First-principles data

Sr2ScNbO6 [C2/m] by SCAN0 => calculated minimum direct band gap 5.708 eV
BaNi2P2 [I4/mmm], at 1.5 GPa by optPBE-vdW => lowest zone-center optical phonon frequency (negative if imaginary) 97.70 cm⁻¹
MoRh2Zn [P4/mmm] by PET-MAD-S 1.6 (machine-learned potential) => polycrystalline shear modulus in the Voigt-Reuss-Hill approximation 97.03 GPa, Young's modulus (Voigt–Reuss–Hill average) 251.6 GPa, elastic stiffness coefficient c11 342.8 GPa, elastic stiffness coefficient c12 123.3 GPa, elastic stiffness coefficient c13 165.3 GPa, elastic stiffness coefficient c33 264.6 GPa
Mg2Cd2Se3Te [Pm] by PBEsol => B0 46 GPa
Ta2GaB [Cm] by MS-PBEl => electronic DOS in a window of about ±0.4 eV centered on the Fermi energy 0.310 states/eV per atom
MgZnO2 [Cmmm], at 3 GPa by rigid-ion Morse (force field) => average volume per atom 12 Å³/atom
Li5Br4F [R-3m] by PET-MAD-S 1.6 (machine-learned potential) (remark: doubtful: the cell is unstable against strain in DFT) => elastic stiffness coefficient c11 8.05 GPa, elastic stiffness coefficient c12 75.06 GPa, elastic stiffness coefficient c13 16.86 GPa, elastic stiffness coefficient c33 54.94 GPa, elastic stiffness coefficient c44 14.17 GPa
AsPO2F6 [P-1] by rVV10 (remark: without LO-TO splitting) => maximum zone-center phonon frequency (no LO-TO splitting) 1124 cm⁻¹
Ag2SbS3 [Imm2] by optB88-vdW => average volume per atom 24 Å³/atom
Mg2PtPd [P4/mmm] by SCAN => electronic DOS in a window of about ±0.2 eV centered on the Fermi energy 0.195 states/eV per atom, average electron speed at the Fermi level 11.89 10⁵ m/s
Ta3AlC2 [P63/mmc], +1.5% uniaxial strain along [0001], other dimensions held by optB88-vdW => electronic DOS in a window of about ±0.4 eV centered on the Fermi energy 0.193 states/eV per atom
Be2PbZnTe4 [P3m1] by PBEsol+U (remark: doubtful: the gap is so narrow that the bands may be inverted) => direction-averaged hole mass mh (harmonic mean) 0.401 m_0
CdZnSe2 [R3m], +2% equibiaxial strain in (0001), other strain components zero by r2SCAN => energy relative to the unstrained structure 7.185 meV per atom, average of the two in-plane principal stresses (tension taken as positive) 2.349 GPa
D022 TaAl3, biaxial ε∥ = -1.5%, (100) plane by vdW-DF3-opt2 => average volume per atom 16 Å³/atom; vs observed: unstrained TaAl3 (I4/mmm): volume 15.75 Å³/atom (293 K, diffraction)
RbAgSe [P63/mmc], on the lattice of RbAgS by PBEsol (remark: doubtful: the gap is so narrow that the bands may be crossed or inverted) => calculated minimum direct band gap 0.138 eV
CdBeZn2S4 [P3m1], under +6.75% shear between [1-100] and [0001] by MACE-MPA-0 (machine-learned potential) => energy relative to the unstrained structure 6.541 meV per atom, tangential stress 1.502 GPa
T′-La2CuO4 [I4/mmm] by r2SCAN => unit cell dimension a 3.991 Å, lattice parameter c 12.62 Å, density 6.694 g/cm³, mean distance to the closest neighbouring atom 2.211 Å, smallest first-neighbour distance of copper 1.996 Å, maximum first-shell Cu–neighbour separation r_max 1.996 Å; vs observed: a = 3.79, c = 13.19 Å (K2NiF4 type, oxygen excess delta, non-superconducting); La2CuO4 (Cmce): density 7.03 g/cm³ (single crystal, annealed in N2)
Tl2Ga2S3Te [P3m1], at 2 GPa by GW (G0W0@PBE) => calculated minimum direct band gap 0.261 eV
MgHg4Te5 [R3m] by r2SCAN => lowest zone-center optical phonon frequency (negative if imaginary) 15.99 cm⁻¹, Tr(κL)/3 at room temperature 1.080 W m⁻¹ K⁻¹, basal-plane (⊥ c) lattice thermal conductivity at room temperature 1.274 W m⁻¹ K⁻¹, average lattice thermal conductivity of the isotopically pure crystal at room temperature 1.085 W m⁻¹ K⁻¹
GaNbO4 [C2/m], biaxial ε∥ = -1.5%, (001) plane by r2SCAN => lowest zone-center optical phonon frequency (negative if imaginary) 117.3 cm⁻¹, mean clamped-ion dielectric constant 4.187, directionally averaged long-wavelength refractive index 2.046
CuAu-ordered InGaP2 [P-4m2] by BEEF-vdW => average volume per atom 24 Å³/atom
Ba2BiNbO6 [C2/m], uniaxial strain ∥ [001]: -0.8% by revM06 => calculated energy band gap 5.0 eV; vs observed: Ba2BiNbO6 (double perovskite, R-3): band gap 2.8 eV (film, 300 K, UV-vis-NIR absorption)
MgHgZn2Te4 [I-4] by PET-OMat-S (machine-learned potential) => formation enthalpy -0.5 eV atom⁻¹
LiYSe2 [P4/mmm] by PBEsol (remark: doubtful: the gap is so narrow that the bands may be crossed or inverted) => calculated minimum direct band gap 0.100 eV